Simulation summary

crystal & space group & system & method & remark & result & expt. \\
\hline
ordered Ta$_{0.5}$Nb$_{0.5}$Co$_4$Cu & No. 115 & superlattice period 2 + 2 & GGA-PBEsol & - & DOS near E$_F$ (about ±0.4 eV) 1.264 states/eV per atom; spin polarization near the Fermi level -42.23 %; maximum site-projected spin moment 0.676 Bohr magnetons & - \\
Gd$_2$VAsO$_8$ & No. 51 & superlattice period 2 + 2 & PBEsol+U & doubtful & electron effective mass 2.90 m₀ & - \\
Ir$_2$Pb$_3$ & No. 164 & - & PET-OMAD-S (machine-learned potential) & - & mean atomic volume 22.0 Å^3/atom & - \\
KNaCu2Se2 & P-3m1 & - & PET-OMAD-S (machine-learned potential) & - & polycrystalline shear modulus in the Voigt-Reuss-Hill approximation 23.35 GPa; Young's modulus (Voigt–Reuss–Hill average) 58.87 GPa; elastic stiffness constant C$_{11}$ 113.9 GPa; elastic stiffness constant C$_{12}$ 45.92 GPa; elastic stiffness constant C$_{13}$ 17.76 GPa; elastic stiffness constant C$_{33}$ 40.01 GPa & - \\
antiperovskite Ba$_3$SnO & - & - & BEEF-vdW & - & mean atomic volume 33.4 Å^3/atom & volume = 32.34 Å³/atom (diffraction) \\
Pt$_3$PdCoNiSi$_3$Ge$_3$ & No. 1 & superlattice period 2 + 2 & r²SCAN & - & DOS near E$_F$ (about ±0.4 eV) 0.178 states/eV per atom & - \\
Li$_2$TiCrSe$_4$ & No. 10 & - & r²SCAN & - & magnetic moment 0.50 μB/atom & - \\
Fe2CoAl2Ga2 & Cmm2 & 2 + 2 superlattice & PET-OMat-S (machine-learned potential) & - & polycrystalline shear modulus in the Voigt-Reuss-Hill approximation 92.02 GPa; Young's modulus (Voigt–Reuss–Hill average) 228.5 GPa; ν (Hill average) 0.241; isotropic aggregate V$_P$ 6.427 km s⁻¹; shear sound speed (polycrystalline) 3.752 km s⁻¹; θ$_D$^el 524.1 K & - \\
Sc4AuCuAgCd & R3m & 1 + 1 superlattice & AM05 & - & DOS near E$_F$ (about ±0.4 eV) 0.922 states/eV per atom & - \\
TiTaWCo & F-43m & - & r2SCAN+rVV10 & - & ΔH$_f$ -0.09 eV atom⁻¹ & - \\
Sc$_2$HfIn & No. 123 & - & PET-OMat-S (machine-learned potential) & - & ΔH$_f$ -0.23 eV atom⁻¹ & - \\
NbWGa & I4mm & - & PBEsol+DMFT & - & max. long-lived d moment (PM state) 0.076 Bohr magnetons; maximum short-time (τ = 0) d-shell moment 1.704 Bohr magnetons; QP mass enhancement 1.045 & - \\
Mn$_2$Ga$_2$Se$_5$ & - & two-dimensional crystal, bilayer, parallel stacking, Se above subsurface Se & DFT-LDA & - & work function Φ 4.10 eV & - \\
ordered LaYMgAl$_{0.5}$Ga$_{0.5}$ & No. 28 & superlattice period 2 + 2 & PET-OMat-S (machine-learned potential) & - & mean atomic volume 27.1 Å^3/atom & - \\
V$_5$Pt & No. 65 & - & r²SCAN & - & DOS near E$_F$ (about ±0.4 eV) 0.814 states/eV per atom & - \\
Zn2SeS & P4/mmm & 1 + 1 superlattice & v2-sregTM & - & DOS near E$_F$ (about ±0.4 eV) 0.275 states/eV per atom & - \\